With DFT-r2SCAN, we obtain for CuVF6 (copper vanadium fluoride) (R-3) a Hill shear modulus of 24.15 GPa, an aggregate Young's modulus Y (VRH) of 59.24 GPa, a c11 of 59.40 GPa, a c12 of 8.39 GPa and a c13 of 30.72 GPa.

With MACE-MPA-0 (machine-learned potential), we obtain for MgHg2ZnSe4 (magnesium mercury zinc selenide) (Ama2) a Hill shear modulus of 15.62 GPa, an aggregate Young's modulus Y (VRH) of 41.81 GPa, a frequency of the highest optical mode at Γ in the computed cell of 264.6 cm-1, a total energy with respect to the I-42m-ordered phase of 5.571 meV/atom, a VRH Poisson's ratio of 0.339 and an isotropic aggregate VP of 3.275 km s⁻¹.

Calculations on CdSe (P63/mmc) with PET-OMat-S (machine-learned potential) yield a Hill shear modulus of 8.68 GPa, an aggregate Young's modulus Y (VRH) of 24.86 GPa, a c11 of 80.62 GPa, a c12 of 53.70 GPa, a c13 of 43.10 GPa and a c33 of 103.1 GPa. Experiment gives CdSe (P63mc) a shear modulus of 15.29 GPa (polycrystal, 295 K, from pulse-echo speeds of sound) and a Young's modulus of 42.17 GPa (polycrystal, 295 K, from pulse-echo speeds of sound).

With MACE-MPA-0 (machine-learned potential), we obtain for Cu5Ge (copper germanide) (C2/m) a Hill shear modulus of 35.29 GPa, an aggregate Young's modulus Y (VRH) of 96.67 GPa, a VRH Poisson's ratio of 0.369, an isotropic aggregate VP of 4.444 km s⁻¹, a shear sound speed (polycrystalline) of 2.022 km s⁻¹ and an elastic-constant Debye temperature TD of 292.3 K.

With PET-OMAD-S (machine-learned potential), we obtain for HfSn2PtS8 (hafnium tin platinum sulfide) (C2/m) a Hill shear modulus of 24.27 GPa, an aggregate Young's modulus Y (VRH) of 59.91 GPa, a VRH Poisson's ratio of 0.234, an isotropic aggregate VP of 3.580 km s⁻¹, a shear sound speed (polycrystalline) of 2.109 km s⁻¹ and an elastic-constant Debye temperature TD of 248.3 K.

Calculations on NbV2C (Cmcm) with PET-OMat-S (machine-learned potential) yield a Hill shear modulus of 137.3 GPa, an aggregate Young's modulus Y (VRH) of 347.5 GPa, a VRH Poisson's ratio of 0.266, an isotropic aggregate VP of 7.768 km s⁻¹, a shear sound speed (polycrystalline) of 4.387 km s⁻¹ and an elastic-constant Debye temperature TD of 633.9 K.

With MACE-MPA-0 (machine-learned potential), we obtain for double perovskite TaLa2LiO6 a Hill shear modulus of 51.11 GPa, an aggregate Young's modulus Y (VRH) of 130.5 GPa, a VRH Poisson's ratio of 0.276, an isotropic aggregate VP of 4.858 km s⁻¹, a shear sound speed (polycrystalline) of 2.701 km s⁻¹ and an elastic-constant Debye temperature TD of 377.9 K.

With SevenNet-0+D3(BJ) (machine-learned potential), we obtain for CdSnO3 (cadmium metastannate) (R-3c) a Hill shear modulus of 65.86 GPa, an aggregate Young's modulus Y (VRH) of 174.4 GPa, a c11 of 288.0 GPa, a c12 of 151.1 GPa, a c13 of 107.6 GPa and a c33 of 212.7 GPa.